cinnabar-type HgSe (space group P3221), +2.4% shear strain between [11-20] and [1-100] | HSE06+D3(BJ) | strong-absorption onset (α = 10 μm⁻¹) 2.659 eV | optical reflectivity at a wavelength of 589 nm 31.46 % | real refractive index (589 nm) 3.549 | extinction coefficient at 589 nm 0.132 | real refractive index (193 nm) 1.225 | extinction coefficient at 193 nm 2.054; vs experiment: unstrained HgSe (F-43m): refractive index = 3.46 (at 589 nm)
WZ gallium(III) arsenide, +3.6% [0001]/[1-100] shear strain | PBEsol | strong-absorption onset (α = 10 μm⁻¹) 1.936 eV | optical reflectivity at a wavelength of 589 nm 40.32 % | real refractive index (589 nm) 4.362 | extinction coefficient at 589 nm 0.694 | real refractive index (193 nm) 1.011 | extinction coefficient at 193 nm 2.541; vs experiment: unstrained GaAs (cubic -43m, F-43m): refractive index = 3.6
trigonal PtTl2F6 (space group P-3m1), uniaxially strained by -1.5% along [1-100] | HSE06 | strong-absorption onset (α = 10 μm⁻¹) 4.040 eV | optical reflectivity at a wavelength of 589 nm 9.735 % | real refractive index (589 nm) 1.907 | extinction coefficient at 589 nm 0.000 | real refractive index (193 nm) 2.256 | extinction coefficient at 193 nm 0.060
triclinic Al3GaP4S12Se4 (space group P1) | r2SCAN | strong-absorption onset (α = 10 μm⁻¹) 3.618 eV | optical reflectivity at a wavelength of 589 nm 19.08 % | real refractive index (589 nm) 2.551 | extinction coefficient at 589 nm 0.000 | real refractive index (193 nm) 2.284 | extinction coefficient at 193 nm 1.507
CS14 (space group R-3m) | rVV10 | strong-absorption onset (α = 10 μm⁻¹) 2.409 eV | optical reflectivity at a wavelength of 589 nm 24.95 % | real refractive index (589 nm) 2.996 | extinction coefficient at 589 nm 0.003 | real refractive index (193 nm) 2.115 | extinction coefficient at 193 nm 0.793
cotunnite hafnium dioxide (space group Pnma), uniaxially strained by +2% along [010] | BEEF-vdW | strong-absorption onset (α = 10 μm⁻¹) 5.019 eV | optical reflectivity at a wavelength of 589 nm 17.39 % | real refractive index (589 nm) 2.431 | extinction coefficient at 589 nm 0.000 | real refractive index (193 nm) 3.217 | extinction coefficient at 193 nm 1.073; vs experiment: unstrained HfO2 (phase not stated): refractive index = 1.95 (infrared)
trigonal Ga2Al4Sb5P (space group P3m1) | r2SCAN | strong-absorption onset (α = 10 μm⁻¹) 2.383 eV | optical reflectivity at a wavelength of 589 nm 35.83 % | real refractive index (589 nm) 3.964 | extinction coefficient at 589 nm 0.261 | extinction coefficient at 193 nm 2.398
cubic lanthanum aluminum oxide (space group Pm-3m) | PBEsol | strong-absorption onset (α = 10 μm⁻¹) 4.670 eV | optical reflectivity at a wavelength of 589 nm 15.23 % | real refractive index (589 nm) 2.280 | extinction coefficient at 589 nm 0.000 | real refractive index (193 nm) 2.498 | extinction coefficient at 193 nm 0.600; vs experiment: LaAlO3 (R-3c): refractive index = 2 (at 1240 nm, spectroscopic ellipsometry)
tetragonal MgC2 (magnesium acetylide) (space group P42/mnm), biaxial ε_∥ = +0.8%, (001) plane | LDA | strong-absorption onset (α = 10 μm⁻¹) 4.510 eV | optical reflectivity at a wavelength of 589 nm 15.94 % | real refractive index (589 nm) 2.329 | extinction coefficient at 589 nm 0.000 | real refractive index (193 nm) 1.712 | extinction coefficient at 193 nm 2.055
tetragonal Ca2TiO4 (space group I4/mmm) | r2SCAN | strong-absorption onset (α = 10 μm⁻¹) 3.658 eV | optical reflectivity at a wavelength of 589 nm 15.10 % | real refractive index (589 nm) 2.271 | extinction coefficient at 589 nm 0.000 | real refractive index (193 nm) 2.304 | extinction coefficient at 193 nm 1.003
orthorhombic PbCu2SiTe4 (space group I222), lattice fixed to that of BaCu2SiTe4 | r2SCAN | strong-absorption onset (α = 10 μm⁻¹) 1.545 eV | optical reflectivity at a wavelength of 589 nm 42.23 % | real refractive index (589 nm) 3.758 | extinction coefficient at 589 nm 1.839 | real refractive index (193 nm) 1.372 | extinction coefficient at 193 nm 1.804
hexagonal CsRbLa2O4 (space group P-6m2), uniaxially strained by -2% along [1-100] | DD-RSH-CAM | strong-absorption onset (α = 10 μm⁻¹) 6.655 eV | optical reflectivity at a wavelength of 589 nm 8.691 % | real refractive index (589 nm) 1.836 | extinction coefficient at 589 nm 0.000 | real refractive index (193 nm) 2.260 | extinction coefficient at 193 nm 0.096